DFT results

## body-centered cubic sodium
DFT-PBEsol results
a-axis lattice constant: 4.171 Å
mass per unit volume: 1.052 g/cm^3
average nearest-neighbor distance: 3.612 Å
mean separation ⟨d⟩ between sodium and its 8 closest neighbors: 3.612 Å
experimental value: a = 4.291 Å (bcc), density 0.97 g/cm³ (bcc)

## GeSb₄STe₆ (P-3m1)
r2SCAN+rVV10 results
a-axis lattice constant: 4.221 Å
lattice parameter c: 23.51 Å

## NiCo2O4 (Imma)
DFT-r2SCAN results
a-axis lattice constant: 5.672 Å
b-axis lattice constant: 5.673 Å
lattice parameter c: 8.262 Å

## PbSiGe₂ (Amm2)
DFT-r2SCAN results
a-axis lattice constant: 4.143 Å
b-axis lattice constant: 8.413 Å
lattice parameter c: 11.98 Å
mass per unit volume: 6.051 g/cm^3
average nearest-neighbor distance: 2.491 Å
mean separation ⟨d⟩ between germanium and its 4 closest neighbors: 2.541 Å

## CaO₂ (calcium peroxide) (C2/c), yttrium at the calcium position, 12.5% Y substitution
DFT-r2SCAN results
a-axis lattice constant: 7.175 Å
b-axis lattice constant: 3.544 Å
lattice parameter c: 6.718 Å
average bond length at the dopant site (8 nearest neighbors): 2.359 Å
relative change in mean atomic volume: 0.366 %

## D019 Ir₃Mo
DFT-r2SCAN results
a-axis lattice constant: 5.503 Å
lattice parameter c: 4.386 Å
experimental value: a = 5.487, c = 4.385 Å (polycrystal, X-ray powder diffraction)

## Sn₂Ge₂SSe₇ (P3m1)
r2SCAN+D3(BJ) results
a-axis lattice constant: 3.692 Å
lattice parameter c: 24.51 Å

## SnSi₃C₂Ge₂ (C2)
DFT-r2SCAN results
a-axis lattice constant: 11.04 Å
b-axis lattice constant: 5.087 Å
lattice parameter c: 5.171 Å

## CoCuK₂H₆ (P-3m1)
DFT-HSE06 results
a-axis lattice constant: 5.612 Å
lattice parameter c: 4.721 Å
mass per unit volume: 2.666 g/cm^3
average nearest-neighbor distance: 1.852 Å
minimum atomic pair distance r_min: 1.563 Å

## Hf₇C₂N₅ (I4/mmm), titanium at the hafnium position (site 3 of 4), 14.3% Ti substitution
DFT-r2SCAN results
a-axis lattice constant: 3.193 Å
lattice parameter c: 31.83 Å
average bond length at the dopant site (6 nearest neighbors): 2.261 Å
relative change in mean atomic volume: -2.240 %

## InBa₂ (Pnma)
DFT-r2SCAN results
a-axis lattice constant: 8.140 Å
b-axis lattice constant: 5.939 Å
lattice parameter c: 10.98 Å
mass per unit volume: 4.872 g/cm^3
average nearest-neighbor distance: 3.596 Å
minimum atomic pair distance r_min: 3.552 Å

## NiAs-type SnIr, bismuth at the iridium position, 8.33% Bi substitution
DFT-r2SCAN results
a-axis lattice constant: 4.113 Å
lattice parameter c: 5.541 Å
average bond length at the dopant site (8 nearest neighbors): 2.961 Å
relative change in mean atomic volume: 4.567 %

## chalcopyrite silver gallium telluride, beryllium at the silver position, on 1 of 8 sublattice sites
DFT-r2SCAN results
remark: doubtful: the k-mesh, or the interpolation on it, may be too coarse
a-axis lattice constant: 6.354 Å
lattice parameter c: 12.03 Å

## CrCa₂N₃ (P-1)
DFT-r2SCAN results
a-axis lattice constant: 5.528 Å
b-axis lattice constant: 5.698 Å
lattice parameter c: 6.299 Å
experimental value: a = 5.556, b = 5.72, c = 6.328 Å (single crystal, 173 K, single-crystal X-ray diffraction, on the paper's own axes)

## Cd₄PbS₃Se₂ (C2/m)
DFT-HSE06 results
a-axis lattice constant: 13.25 Å
b-axis lattice constant: 3.982 Å
lattice parameter c: 9.805 Å

## CuFeSb (R-3m)
DFT-PBEsol results
a-axis lattice constant: 4.049 Å
lattice parameter c: 19.73 Å